[rVV10] monoclinic HfTa2Te6 (No. 12), two-dimensional structure, 2 layers: density of states within about 0.2 eV of the Fermi level = 0.628 states/eV per atom
[DFT (PBEsol)] Ta3W3Mo (R3m), (11-20) surface, 9.0 Å film: work function = 4.78 eV
[DFT (r2SCAN)] tetragonal AgIn3As2Te2 (No. 115), Ga_In center (next to 2 As and 2 Te), 1 in 12: substitution energy = 0.13 eV
[r2SCAN+D3(BJ)] 2H-MoSe2, Sn_Mo center, 1 in 8: lattice constant a = 3.380 Å, lattice constant c = 12.90 Å, mean distance from the doped site to its 6 nearest neighbours = 2.664 Å, change in volume per atom = 3.955 %
[DFT (r2SCAN)] rhombohedral Sc4Zn3Si (No. 166): volume = 18.1 Å³ per atom
[DFT (r2SCAN)] monoclinic Ba2HfSe4 (No. 11), Ta_Hf center, 1 in 4: lattice constant a = 7.422 Å, lattice constant b = 7.280 Å, lattice constant c = 9.184 Å, mean distance from the doped site to its 4 nearest neighbours = 2.443 Å, change in volume per atom = -0.853 %
[DFT (r2SCAN)] monoclinic MoAs2 (No. 12), (010) facet, 4.9 Å film: surface energy = 1.50 J/m²
[HSEsol] monoclinic Sc5CO5 (No. 12), (100) facet, 9.4 Å film (remark: doubtful: it includes the strain energy of another functional's geometry): surface energy = 2.72 J/m²
[hybrid DFT (HSE06)] tetragonal La2RhPt3Si4 (No. 115): formation energy = -1.27 eV per atom
[PET-OMat-S+D3(BJ) (machine-learned potential)] monoclinic Cd2ZnTe3 (No. 9): volume = 32.3 Å³ per atom
[TM] Ge2BiGaTe5 (R3m): density of states within about 0.4 eV of the Fermi level = 0.339 states/eV per atom
[HSEsol] tetragonal WO3 (No. 113), Bi_W center, 25% Bi (remark: doubtful): net spin moment of the cell = 0.000 μB, largest spin moment on one atom = 0.082 μB
[hybrid DFT (HSE06)] Sr9Sn3O2 (P-3m1), Sb substituting for Sn (site 2 of 2), 1 in 6: calculated widest gap near the Fermi level = 0.278 eV, calculated gap between filled and empty levels = 0.000 eV
[hybrid DFT (HSE06)] chalcopyrite MgSiAs2 (I-42d), In substituting for Si, 1 in 16: calculated widest gap near the Fermi level = 1.712 eV, calculated gap between filled and empty levels = 0.000 eV; vs experimental value: undoped MgSiAs2 (I-42d): band gap 1.83 eV
[GAM] monoclinic Ta2NbW3C6 (No. 8), V_W[0] center (site 2 of 3), 24-atom cell, from the pure elements (remark: doubtful: it includes the strain energy of another functional's geometry): formation energy = 4.32 eV
[DFT (r2SCAN)] orthorhombic CdHg4STe4 (No. 44), (100) facet, 6.8 Å film: calculated band gap = 1.19 eV
[DFT (PBEsol)] orthorhombic Y3InS (No. 63) (remark: without LO-TO splitting): highest zone-center phonon = 349 cm⁻¹
[DFT (PBEsol)] Zr2W2C3 (R-3m) (remark: without LO-TO splitting): highest zone-center phonon = 660 cm⁻¹
[hybrid DFT (HSE06)] tetragonal RbSrCl2Br (No. 127), (100) facet, 7.6 Å film: calculated smallest direct gap = 5.837 eV
[r2SCAN+D3(BJ)-ATM] orthorhombic WMoRu5Ag (No. 38): density of states within about 0.4 eV of the Fermi level = 0.725 states/eV per atom
[DFT (r2SCAN)] tetragonal Y6Au4AlGa (No. 139): volume = 23.1 Å³ per atom
[DFT (r2SCAN)] InVO4, (001)-oriented film, about 7 Å thick, with Se for the outermost O: work function = 5.06 eV
[r2SCAN+D3(BJ)] trigonal Ag2RhBr6 (No. 162), two-dimensional structure, 1 layer: work function = 6.49 eV
[BEEF-vdW] monoclinic Ni4AuAgIn6 (No. 10), V_Ni[0] center (site 2 of 4), 36-atom cell, from the pure elements (remark: doubtful: it includes the strain energy of another functional's geometry): formation energy = 0.72 eV